Computed values

InGaAl₄N₆ (Cm, monoclinic) / GGA-PBEsol / static dielectric constant 9.7
zinc-blende AlAs (F-43m, cubic) / GGA-PBE / static dielectric constant 11.6; vs lab value: static permittivity 10.06 (300 K)
Be4TeSe3 (P-43m) / GGA-PBEsol / static dielectric constant 8.1
CsRbS3 (Cmc21) / GGA-PBEsol / static dielectric constant 7.3
Mg2ZnCdCl8 (P-1) / PBE+D3(BJ) / static dielectric constant 6.9
GaS (Pnnm, orthorhombic) / GGA-PBEsol / static dielectric constant 13.3; vs lab value: GaS (P63/mmc): static permittivity 8.63 (average over crystal directions)
Mg2Cd2CaZnO6 (Cm) / GGA-PBEsol (remark: doubtful) / static dielectric constant 8.6
MgZnCl₄ (P2/m, monoclinic) / PBE+D3(BJ) / static dielectric constant 7.4
Cu3AgBr4 (P-43m) / r2SCAN+D4 (remark: doubtful) / static dielectric constant 7.2
Ge (P43212) / GGA-PBEsol (remark: doubtful) / static dielectric constant 35.6; vs lab value: Ge (diamond, Fd-3m): static permittivity 16.2 (300 K)
KO3Br (R3m) / r²SCAN / static dielectric constant 6.3; vs lab value: static permittivity 7.3 (295 K, dielectric measurement at 2 MHz)
Li₈S₃O (Pm-3m, cubic) / GGA-PBE / static dielectric constant 12.0